{"compound": "Ti3Se2S4", "space_group": "C2/m", "method": "r2SCAN+D4", "net moment [μB/atom]": 0.0}
{"compound": "Ti4GeN3", "space_group": "P6_3/mmc", "system": "wavelength: 633, thickness: 10", "method": "PBEsol", "yellowness b*": 14, "chroma C*": 15, "share of sunlight that a flat surface absorbs [%]": 36, "transmittance of daylight through a film 10 nm thick [%]": 23, "width of the hyperbolic range of photon energy [eV]": 0.00, "contrast of the reflectance between polarisations at 633 nm [points]": 8}
{"compound": "Bi3Al5O12(100)", "space_group": "Ia-3d", "method": "r2SCAN", "remark": "may be polar", "surface energy [J/m2]": 1.8}
{"compound": "Ho2Ir2Zn", "space_group": "Immm", "method": "r2SCAN", "remark": "4f moments left out", "net moment [μB/atom]": 0.0}
{"compound": "Sm2NiCoO6", "space_group": "P2_1/c", "method": "r2SCAN+U", "remark": "4f moments left out", "largest atomic moment [μB]": 1.55, "magnetisation [T]": 0.32, "lead of parallel spins over the best other order [meV per magnetic atom]": 37}
{"compound": "CaGa4O7", "space_group": "C2/c", "method": "AMSET without the carriers' screening of phonons (r2SCAN's bands fitted to HSE06's, with spin-orbit coupling)", "share of polar phonons in the pure crystal's scattering of electrons at 900 K [%]": 99, "ratio of the best axis's peak power factor with electrons at 900 K by AMSET to the worst axis's at that doping": 1.0, "peak power factor with electrons at 900 K by AMSET along the best axis [μW/(cm K²)]": 2.0, "conductivity with 10¹⁹ electrons per cm³ at 900 K by AMSET [S/cm]": 11, "mobility with 10¹⁹ electrons per cm³ at 900 K by AMSET [cm²/(V s)]": 7}
{"compound": "Nb4Ru(111)", "space_group": "C2/m", "method": "r2SCAN", "surface energy [J/m2]": 2.4}
{"compound": "Be2PN3", "space_group": "Cmc2_1", "method": "derived from AMSET without the carriers' screening of phonons (r2SCAN's bands fitted to HSE06's, with spin-orbit coupling), and from the phonons' Boltzmann equation (r2SCAN)", "peak figure of merit with holes at 600 K for the lattice scaled from 300 K": 0.0114}
{"compound": "Sr3CdO4", "space_group": "Pm-3m", "system": "gap: own, wavelength: 589, thickness: 500", "method": "r2SCAN", "calculated height of the onset of absorption above the band gap [eV]": 0.46, "calculated Kane energy of the transition across the least direct gap [eV]": 0.48, "refractive index at 589 nm": 2.16, "birefringence at 589 nm": 0.000}
{"compound": "YHfZr2N4", "space_group": "R3m", "method": "r2SCAN", "density [g/cm³]": 8.43, "energy above competing phases [meV/atom]": 25, "cohesive energy [eV/atom]": 7.09, "states at Fermi level [per eV per atom]": 0.28}
{"compound": "Zn4TeSe3", "space_group": "R3m", "method": "r2SCAN+rVV10", "lattice thermal conductivity in its best direction at 300 K by the Boltzmann equation in r2SCAN [W/(m K)]": 13.08}
{"compound": "pseudobrookite-type cobalt dititanate", "method": "r2SCAN+U", "free path beyond which half of the heat is carried at 300 K by the Boltzmann equation in r2SCAN+U [nm]": 56.6, "share of the heat-carrying phonons' scattering that is by four-phonon collisions at 300 K by the Boltzmann equation in r2SCAN+U [%]": 8.0}
{"compound": "two-layer pseudowollastonite (calcium metasilicate)", "space_group": "C2/c", "method": "r2SCAN with the gap of HSE06, with independent particles", "film's extinction coefficient k at 193 nm": 0.00, "film's refractive index n at 193 nm": 1.82}
{"compound": "Cs3LaBi2O6", "space_group": "P-3m1", "method": "r2SCAN+rVV10", "energy of formation [eV/atom]": -2.0}
{"compound": "BaPt5Ge2", "space_group": "Immm", "system": "(100) surface", "method": "r2SCAN", "surface energy [J/m2]": 1.0}
{"compound": "ZrOSe", "space_group": "P2_13", "method": "an optimally tuned hybrid with spin-orbit coupling", "calculated band gap [eV]": 3.1}
{"compound": "Rb5ErO4", "space_group": "Pmmn", "method": "full matrix elements in PBEsol, on HSE06's bands", "electron mobility from full matrix elements [cm²/(V s)]": 33}
{"compound": "ZnIn2SnSb4", "space_group": "I-42m", "method": "HSE06", "calculated least direct gap [eV]": 0.41}
{"compound": "Hg5Te4Se", "space_group": "R3m", "method": "HSE06+D3", "energy of formation [eV/atom]": -0.2}
{"compound": "Ca3Ga2Hf2SiO12", "space_group": "I41/acd", "method": "HSE06", "energy of formation [eV/atom]": -3.0}
{"compound": "Ti2TaTl", "space_group": "Fm-3m", "method": "r2SCAN", "net moment [μB/atom]": 0.0}
{"compound": "TlTbCl4", "space_group": "C2/c", "method": "HSE06", "remark": "without spin-orbit coupling", "complexity factor of the electrons in HSE06": 2.1, "electron mass in HSE06, in the lightest direction [mₑ]": 1.42, "electron mass in HSE06, in the heaviest direction [mₑ]": 3.68, "least vertical distance from the electrons' band to the next, near its edge, in HSE06 [eV]": 0.00, "assured complexity factor of the electrons in HSE06": 1.8, "assured density-of-states mass of the electrons in HSE06 [mₑ]": 3.07}
{"compound": "niobium oxytrifluoride", "space_group": "P2_12_12_1", "method": "HSE06", "calculated least direct gap [eV]": 5.42}
{"compound": "Ba2Co2AlF11", "space_group": "P3_2", "method": "r2SCAN+U", "energy of formation [eV/atom]": -3.4}
{"compound": "Zn2NiSeO6", "space_group": "R3", "system": "temperature: 300, grain: 20", "method": "HSE06", "remark": "without scattering by spins", "lattice thermal conductivity in its best direction at 300 K by the Boltzmann equation in HSE06 [W/(m K)]": 5.66, "mean lattice thermal conductivity with one isotope of each element at 300 K by the Boltzmann equation in HSE06 [W/(m K)]": 5.32, "lattice thermal conductivity along a at 300 K by the Boltzmann equation in HSE06 [W/(m K)]": 5.66, "lattice thermal conductivity along b at 300 K by the Boltzmann equation in HSE06 [W/(m K)]": 5.66, "lattice thermal conductivity along c at 300 K by the Boltzmann equation in HSE06 [W/(m K)]": 4.44}
{"compound": "GdCo12B6", "space_group": "R-3m", "method": "r2SCAN", "density [g/cm³]": 8.29, "energy above competing phases [meV/atom]": 13, "cohesive energy [eV/atom]": 5.40, "states at Fermi level [per eV per atom]": 0.58}
{"compound": "Pb3CrO6", "space_group": "Cmc21", "method": "r2SCAN, of the electrons alone, at long wavelengths", "birefringence": 0.156, "refractive index": 2.304}
{"compound": "AlCrW2O8", "space_group": "P2/c", "method": "r2SCAN+U", "energy of formation [eV/atom]": -2.4}
{"compound": "GeSbTe3", "space_group": "R-3", "method": "r2SCAN+rVV10", "volume [Å³/atom]": 33}
{"compound": "Bi2Ga4O9", "space_group": "Pbam", "method": "r2SCANh", "remark": "without LO-TO splitting", "top optical phonon [cm-1]": 878, "expt.": "highest zone-centre phonon = 851 cm⁻¹ (powder, FTIR absorption peak)"}
{"compound": "Ta6MoFe", "space_group": "I4/mmm", "system": "gap: HSE06", "method": "r2SCAN, with independent particles", "thickness for an optical density of 3 at 193 nm [nm]": 36, "film's refractive index n at 193 nm": 1.60, "film's extinction coefficient k at 193 nm": 2.99}
{"compound": "Sr2ZnN2", "space_group": "I4/mmm", "method": "r2SCAN", "shear modulus [GPa]": 38, "Young's modulus [GPa]": 97}